DFT (PBEsol) predicts that pyrite-type platinum diarsenide has an energy of formation of -0.54 eV per atom. Experimentally, PtAs2 (Pa-3) has a formation enthalpy of -175.7 kJ/mol, or -0.6071 eV/atom (powder, 298 K, torsion effusion decomposition pressures).
DFT (PBE) predicts that ordered Sn0.2Ge0.4Si0.4 (space group R3m, No. 160) has an energy of formation of 0.09 eV per atom.
DFT (PBEsol) predicts that Zr2BiNaO6 (space group C2/m, No. 12) (remark: doubtful: it includes the strain energy of another functional's geometry) has an energy of formation of -2.56 eV per atom.
DFT (PBEsol) predicts that PbCaS2 (space group R-3m, No. 166) has an energy of formation of -1.37 eV per atom.
SevenNet-l3i5 (machine-learned potential) gives ZrHfGe4Si2O16 (space group C2/m, No. 12) an energy of formation of -2.23 eV per atom.
DFT (LDA) predicts that a sheet of β-MgCl2 (space group P-3m1) (1 layer) (remark: doubtful: it includes the strain energy of another functional's geometry) has an energy of formation of -2.06 eV per atom.
MACE-MPA-0+D3(BJ) (machine-learned potential) predicts that HfCd2GeO6 (space group R3, No. 146) has an energy of formation of -2.18 eV per atom.
vdW-DF-C09 predicts that Cd6Se3TeS2 (space group Cm, No. 8) (remark: doubtful: it includes the strain energy of another functional's geometry) has an energy of formation of -0.55 eV per atom.
rSCAN gives NaBaIn2GaP4 (space group P-42m) (remark: doubtful: it includes the strain energy of another functional's geometry) an energy of formation of -0.31 eV per atom.
optB88-vdW predicts that Al3In9S14 (space group Pm) (remark: doubtful: it includes the strain energy of another functional's geometry) has an energy of formation of -0.79 eV per atom.
DFT (PBEsol) gives OsMg2H6 (space group Fm-3m, No. 225) an energy of formation of -0.40 eV per atom.
PBE+D3 predicts that Ge2Si2C (space group R3m, No. 160) (remark: doubtful: it includes the strain energy of another functional's geometry) has an energy of formation of 0.38 eV per atom.
MACE-MPA-0 (machine-learned potential) predicts that Ga8PN7 (space group Fm-3m) has an energy of formation of 0.10 eV per atom.
SevenNet-l3i5 (machine-learned potential) predicts that SnMg2Ge5O8 (space group Pm, No. 6) has an energy of formation of -1.43 eV per atom.
TPSS predicts that Mn3Mg2O8 (space group C2/m, No. 12) (remark: doubtful: it includes the strain energy of another functional's geometry) has an energy of formation of -2.11 eV per atom.
DFT (PBEsol) gives SnTiSi2O8 (space group P3, No. 143) an energy of formation of -2.43 eV per atom.